gaseous CHClBr (name: bromochloromethyl radical) was studied in B2GP-PLYP-D3(BJ)//ωB97X-D3(BJ), where its IP_ad equals 8.13 eV.
A surface Ti atom (bonded to 5 N, and to Cl of the adsorbate; 0.1 Å below the adsorbate-free surface's top heavy atom; one of 2 alike) beside the adsorbed product of the step HfCl3* → HfCl2* + Cl* (earlier: HfCl4 dissociates at its bond to Cl) on clean TiN(100) surface (adsorption density 0.86 nm⁻²) was studied in RPBE ΔSCF on r2SCAN+rVV10 geometries (remark: its lab check passed, but had no case like this; its calibration, in a metal, may not carry over; the product may have lower forms), where its EB(Ti 2p3/2) (EF = 0, calibrated to one experimental line) equals 454.79 eV.
Within DFT (r2SCAN), BaNiSn3 (I4mm, #107) is found to have a unit-cell edge length a of 4.833 Å and a lattice parameter c of 10.974 Å. In experiments on it, a = 4.82 Å (single crystal, single-crystal X-ray diffraction).
Y5Ge4 (Cmce) (r2SCAN structure, axes b < c < a) was studied in HSE06 + Boltzmann transport with a constant mean free path (remark: not checked against measurements), where its relative resistivity change in a transverse magnetic field (orbital effect, averaged over three axes, B times mean free path of 100 T nm) equals 1.2 %, its relative resistivity change in a transverse magnetic field (orbital effect, averaged over three axes, B times mean free path of 1000 T nm) equals 42 %, its three-axis-averaged longitudinal orbital magnetoresistance at Bλ = 100 T·nm equals 0.90 % and its three-axis-averaged longitudinal orbital magnetoresistance at Bλ = 1000 T·nm equals 22 %.
Within ωB97M-V/SMD//B3LYP-D4, the solute Si(CH2SiH3)(OH)2-CH2SiH3 in liquid H2O (before the bond indicated by the dash is attacked) is found to have a Wiberg bond index (WBI) for the Si-C bond to the departing group of 0.80, a central Si atomic charge (IAO) of 1.73 e, a charge of the departing C atom in the intrinsic atomic orbital basis of -1.12 e, a HOMO energy of -10.302 eV and an E_LUMO (possibly a diffuse state) of 0.844 eV.
the gas-phase dissociative ionization e⁻ + SiHFCl2 → SiHFCl + Cl⁺ + 2 e⁻ was studied in ωB97M-V//ωB97X-D3(BJ) (remark: not checked against measurements), where its reaction threshold energy from thermochemistry at 0 K equals 17.92 eV.
Within DFT (r2SCAN), the coincidence interface of Ir(111) with β-Si3N4(0001) (25:3 supercell match, relative rotation 30°, with the strain (3.2% and 3.2%) applied to Si3N4) (remark: an idealized interface) is found to have a lowest formation energy of an interfacial Ir vacancy (against bulk Ir) of 0.36 eV and a lowest formation energy of an interfacial Ir interstitial (against bulk Ir) of 1.64 eV.
An O atom (in a molecule with no bond to the surface; bonded to P) of intact adsorbed BuPO3H2 on non-crystalline SiO2 carrying 4.1 Si-CH3 terminations per nm² of surface (adsorption density 0.69 nm⁻²) was studied in r2SCAN ΔSCF on r2SCAN+rVV10 geometries (remark: its lab check passed, but had no case like this; one small patch, and a learned potential made the glass), where its O 1s core ionization energy (relative to the vacuum level of the surface with no adsorbate, calibrated using one experimental peak) equals 535.41 eV, its ΔEB(O 1s) relative to the substrate line equals -1.93 eV, its initial-state component of the O 1s binding energy shift with respect to the substrate line equals -1.82 eV and its final-state term of ΔEB(O 1s) relative to the substrate peak equals -0.11 eV.
Within r2SCAN+rVV10 with PBEsol's Born charges and ε∞, perovskite SrTiO3 with 1 Ti replaced by Hf in a supercell of 4 formula units ((111) film at 0% biaxial strain, space group P1, pseudocubic axes a ≤ b ≤ c, single domain at 0 K and fixed strain) (remark: this method missed its lab check; for one orientation of the dopants; seems to include a switch that may be irreversible; the cell is polar, so this may be a frozen ferroelectric's response; omits the quantum motion that keeps real SrTiO3 non-polar) is found to have an effective dielectric constant perpendicular to the film plane over a ±1 MV/cm field range of 154, an induced out-of-plane polarisation at a field of 1 MV/cm, in the stiffer sense of 6.85 μC cm⁻² and a dielectric energy storage density under 1 MV/cm perpendicular to the film for the stiffer field sign of 3.20 J/cm³.
gaseous SbO(OH) (name: hydroxooxoantimony) was studied in binary-encounter-Bethe (BEB) theory on Hartree-Fock orbitals with an ωB97M-V threshold (remark: not checked against measurements), where its σ_max (total electron-impact ionization) equals 7.13 Å² and its electron energy at the ionization cross section maximum equals 80 eV.
Within RPBE ΔSCF on r2SCAN+rVV10 geometries, a surface Ir atom (bonded to 9 Ir, and to O of the adsorbate; 0.1 Å above the adsorbate-free surface's top heavy atom) beside intact adsorbed EtOH on pristine Ir(111) (adsorption density 0.98 nm⁻²) is found to have an EB(Ir 4f7/2) (EF = 0, calibrated to one experimental line) of 60.62 eV and a ΔEB(Ir 4f7/2) relative to the substrate line of -0.19 eV.
Within HSE06 on r2SCAN geometries, an O atom (bonded to 1 In, 2 Ga and 1 Zn; 2.52 Å from the defect) at interstitial H (charge -1; as H on metal; nearest metals Ga at 1.8 Å, In at 2.0 Å, Zn at 2.3 Å, Ga at 2.9 Å and In at 3.2 Å) in InGaZnO4 in the amorphous phase (remark: such values missed their lab check; a learned potential made the glass; usually not the lowest form at this charge; includes a lasting rearrangement of the glass; the sign means little, as η is near 1) is found to have a ¹⁷O quadrupolar coupling constant C_Q of -1.33 MHz.
Within r2SCAN+rVV10, w-GaN:Gd with Gd at 16.7% of cation sites ((0001) film, -1% biaxial strain, one Ga40Gd8N48 SQS) (remark: the same calculation in HSE06 missed its lab check; 4f levels left out) is found to have a computed electronic band gap (counting any defect levels) of 2.2 eV.
An O atom (bonded to 1 In and 3 Zn; 3.27 Å from the defect) at interstitial H (charge +1; as a hydroxyl; nearest metals Zn at 2.5 Å, Zn at 2.5 Å, Zn at 2.5 Å, Zn at 2.6 Å and Zn at 2.7 Å) in amorphous In-Zn oxide (In:Zn = 1:3) was studied in LAK on r2SCAN geometries (remark: such values missed their lab check; a learned potential made the glass), where its ¹⁷O quadrupolar coupling constant C_Q equals -2.12 MHz.
Within r2SCAN+rVV10, tetrakis(dimethylamido)hafnium adsorbed on a full inhibitor layer of bis(dimethylamino)dimethylsilane (bound by SiMe2(NMe2)2 + H* → SiC4H12N* + C2H7N; 2.0 per nm²), less one molecule per cell, on β-Si3N4(0001) surface terminated with 6.0 OH nm⁻² and 6.0 NH nm⁻² (supercell area of 1.50 nm²) (remark: the slab has a lower form) is found to have a closest approach of the molecule's N to any surface H atom of 1.62 Å, a height of the precursor Hf atom above the topmost heavy atom of the undisturbed layer of 1.1 Å and a net Bader charge of the adsorbed molecule of 0.10 e.
Within r2SCAN + T-matrix and Boltzmann transport, bismuth incorporated on the carbon sublattice (Bi_{C}) in 4H-SiC (P63mc, #186) (4H, hex. C site, net charge +1, 1E+20 defects/cc, excl. free-carrier scattering, orientation avg.) (remark: this method missed its lab check on dopants that give free carriers) is found to have a lattice thermal conductivity at 300 K with defect scattering from the mass difference only of 129 W m⁻¹ K⁻¹.
Within DFT (r2SCAN), an O atom (bonded to 1 In, 1 Ga and 2 Zn; 3.69 Å from the defect) at interstitial H (charge +1; as a hydroxyl; nearest metals Zn at 2.5 Å, Zn at 2.6 Å, In at 2.8 Å, Zn at 2.9 Å and Zn at 3.0 Å) in amorphous In-Ga-Zn oxide (In:Ga:Zn = 2:1:2) (remark: not checked against measurements; a learned potential made the glass; without the cell's charged background, about 0.2 eV higher per unit of positive charge; with the core hole its sign may differ) is found to have a ΔEB(O 1s, initial state) with respect to the pristine-film O average of 0.40 eV and an initial-state ΔBE(O 1s) vs. the same atom without the defect of 0.01 eV.
the gas-phase dissociative electron attachment e⁻ + TeH(NMe2) → Te(NMe2)⁻ + H was studied in r2SCAN-D4//ωB97X-D3(BJ) (remark: not checked against measurements), where its reaction threshold energy from thermochemistry at 0 K equals 0.89 eV.
Within PBE0-D3(BJ)//ωB97X-D3(BJ), H⁻ production by DEA to gas-phase C2H5 with C2H4 as the neutral fragment (parent molecule: ethyl radical) (remark: not checked against measurements) is found to have a reaction threshold energy from thermochemistry at 0 K of 1.08 eV.
Within r2SCAN+rVV10, a single Mg adatom on graphene is found to have a d_min(adatom–C) at the saddle point of the lowest-energy hopping path of 3.69 Å, a height above the topmost atom of the clean surface at the saddle point of the lowest-barrier hop of 3.65 Å, a q_Bader(TS), lowest-barrier hop of 0.06 e and an adatom local spin magnetic moment, magnitude, by Hirshfeld analysis at the saddle of the minimum-barrier hop of 0.00 μ_B.
Within RPBE, Ru migration by the vacancy mechanism in Ag (Fm-3m) (path: the lowest for long-range travel, on Ag's site, paired with a vacancy of Ag) is found to have a migration energy of 1.11 eV.
the appearance of H⁺ from gaseous Ru(O)H2 under electron impact (co-products: Ru(O)H + 2 e⁻) was studied in r2SCAN-D4//ωB97X-D3(BJ) (remark: not checked against measurements), where its reaction threshold energy from thermochemistry at 0 K equals 16.41 eV.
Antimony incorporated on the nitrogen sublattice (Sb_{N}) in wurtzite GaN (P63mc, #186) (charge +2, spin 1, about C1 symmetry, nucleus: Sb with 4 Ga at 2.44 to 2.55 Å, part of the defect and with the most spin) was studied in DD-PBE0 on HSE06 geometries (remark: the ground state is unsure), where its ¹²¹Sb nuclear quadrupole coupling constant equals 720 MHz and its integrated spin magnetization in the atom's Voronoi volume equals 0.801 electrons.
Within HSE06 on r2SCAN geometries, an O atom (bonded to 2 In and 1 Ga; 2.95 Å from the defect) at interstitial H (charge -1; as H on metal; nearest metals In at 1.7 Å, Ga at 2.9 Å, In at 3.0 Å, In at 3.4 Å and In at 3.4 Å) in amorphous InGaZnO_x (In/Ga/Zn molar ratio 3/1/2) (remark: such values missed their lab check; a learned potential made the glass; usually not the lowest form at this charge) is found to have a ¹⁷O quadrupolar coupling constant C_Q of 5.75 MHz.
CH3CH2CH3* ⟶ CH3CH2CH2* + H* at the Ni-terminated (100) facet of δ-phase Ni2Si (lattice constants b < a < c) was studied in rev-vdW-DF2 (remark: this method missed its lab check), where its Ea from the adsorbed reactant equals 0.82 eV and its saddle-point energy with respect to the gaseous reactant equals 0.28 eV.
the gas-phase electron-impact dissociative ionization BH(CO) + e⁻ → CO⁺ + BH + 2e⁻ was studied in CCSD(T)//ωB97X-D3(BJ) (remark: not checked against measurements), where its reaction threshold energy from thermochemistry at 0 K equals 15.59 eV.
A free-standing 1.75 nm thick (100) film of CoSi (P213) (32 atomic layers, both faces Co/Si-terminated and cut 0.87 Å above the next Co/Si layer) was studied in DFT (r2SCAN) (remark: not checked against measurements; magnetic here, unlike the bulk, perhaps spuriously), where its energy per atom relative to the bulk crystal at 0 K equals 0.153 eV per atom and its surface excess energy based on nominal area at 0 K equals 2.04 J m-2.
heavily boron-doped SiGe (F-43m, 1.5×10²¹ dopant atoms/cm³ on 6.25% of the germanium sites) (atomically ordered alloy, neutral dopants on a regular lattice, r2SCAN cell of the dopant-free crystal, SOC off) was studied in LAK on r2SCAN geometries (remark: the same calculation in HSE06 missed its lab check), where its optical effective mass of the undoped host at the same hole concentration in the rigid-band approximation equals 0.363 mₑ and its unscreened Drude plasma frequency of the pure host with equivalent rigid-band hole doping equals 2.36 eV.
Within PBEsol ΔSCF on r2SCAN+rVV10 geometries, a C atom (in C3H9Si; bonded to 3 H and Si; C-Si 1.89 Å; one of 2 alike) of reacted SiMe3(NHSiMe3) (split into C3H10NSi (on Ta) and C3H9Si (on Ta)) on distorted form of the adsorbate-free c-TaN(100) surface (adsorption density 0.65 nm⁻²) (remark: not checked against measurements; the thin slab distorts; the surface is metastable, as it has a lower form; the slab is probably too thin, so it may be 0.4 eV off; other products may be lower) is found to have a core-level C 1s binding-energy shift (relative to C bonded to 3 H and Si in gaseous SiMe3(NHSiMe3), after adding the adsorbate-free surface's work function) of -1.84 eV.
Within RPBE//rev-vdW-DF2, MoO(NH2)Cl4 on β-Mo2N(001) with both Mo and N atoms in the terminating layer (remark: the same calculation in rev-vdW-DF2 missed its lab check; some starts fell apart, so it may be short-lived) is found to have a formation energy w.r.t. Mo(s) + HCl(g) + NH3(g) + H2O(g) + H2(g) of -3.26 eV.
Within r2SCAN+rVV10//rev-vdW-DF2, surface-bound SiH2Br on silicon-terminated tetragonal WSi2(112) (remark: the same calculation in rev-vdW-DF2 missed its lab check) is found to have a formation energy taking SiH4(g), HBr(g) and H2(g) as reference states of -1.85 eV.
Sc-substituted wurtzite AlN (41.7% of all cation sites) with substitution limited to every second c-plane cation layer (zero stress, Al28Sc20N48 supercell, homogeneous polarization switching via the layered hexagonal phase) was studied in DFT-PBEsol (remark: not checked against measurements), where its ferroelectric switching barrier equals 50.6 meV per formula unit and its ΔE between final and initial polarization states, E_final − E_initial, with dopants kept on their original sites equals 0.0 meV per formula unit.